Computed values

CsInZnSe2 in Cmme was studied in r²SCAN, where its density ρ equals 4.600 g/cm^3, its mean nearest-neighbour distance equals 2.814 Å, its a-axis lattice constant equals 5.876 Å, its unit cell dimension b equals 14.89 Å, its cell parameter along the c axis equals 7.775 Å and its mean bond length between the In site and its 2 nearest neighbours equals 2.918 Å.
Zn₂N in No. 136 was studied in SCAN, where its average DOS within approximately ±0.2 eV of the Fermi level equals 0.418 states/eV per atom.
Co₄Pt₅In in No. 123 was studied in GGA-PBEsol, where its lowest zone-center optical phonon frequency (negative if imaginary) equals 38.93 1/cm.
Within WC, InB2Al4N7 in R3m is found to have a calculated band gap Eg of 1.23 eV.
Zr₂Ti₃Ge₄ in No. 14 (at 4 GPa) was studied in r²SCAN, where its longest Ti–X distance (X = first-shell neighbor) equals 3.234 Å and its relative volume change equals -2.639 %.
Within GGA-PBEsol, rutile GeO₂ in No. 136 is found to have a static k value of 13.9. In experiments on it, the static permittivity is 14.5 (single crystal, in the basal plane, infrared reflectance).
VS₂H in No. 160 (on the lattice of NbS2H) was studied in r²SCAN+D3(BJ), where its Voigt–Reuss–Hill shear modulus equals 23.43 GPa, its Young's modulus E in the Hill approximation equals 54.54 GPa, its c11 equals 125.6 GPa, its c12 equals 48.18 GPa and its c13 equals -2.21 GPa.
Within HSE, Bi2InO4F in C2/m (-1.6% biaxial strain in the (001) plane) is found to have a calculated direct band gap of 3.485 eV and a median photon energy hν for optical transitions of 7.608 eV.
Fe2In3 in P-3m1 (+1% biaxial strain in the (0001) plane) was studied in GGA-PBEsol, where its average DOS within approximately ±0.2 eV of the Fermi level equals 0.494 states/eV per atom, its near-EF spin polarization equals -44.46 %, its maximum local spin moment equals 2.297 μ_B, its E_strain equals 2.090 meV per atom and its average of the two in-plane principal stresses (tension taken as positive) equals 2.113 GPa.
Within GGA-PBEsol, SrAg₂Sn₃ in No. 191 (on the lattice of SrAg2Al3) is found to have an average DOS within approximately ±0.2 eV of the Fermi level of 0.324 states/eV per atom.
Mn3Co2PtCu2 in Fmm2 was studied in GGA-PBEsol (remark: doubtful), where its volume equals 11.9 Å^3/atom.
Within GGA-PBEsol, YAu₂Al in No. 225 is found to have a density ρ of 11.05 g/cm^3, a mean nearest-neighbour distance of 2.919 Å, an a-axis lattice constant of 6.741 Å and a mean bond length between the Y site and its 8 nearest neighbours of 2.919 Å.
Within GGA-PBEsol, MnAg7 in I4/mmm is found to have an a-axis lattice constant of 5.734 Å, a cell parameter along the c axis of 8.003 Å, a density ρ of 10.22 g/cm^3 and a mean nearest-neighbour distance of 2.848 Å.
C₈H₆F₄ in No. 2 was studied in rVV10, where its volume equals 9.3 Å^3/atom.
Within LDA (VWN), Na₂SrSe₂ in No. 164 is found to have an electron band mass of 0.21 m_e.
Within DFT-LDA, FePt₃Ni₄ in No. 71 is found to have a calculated band gap Eg of 0.00 eV.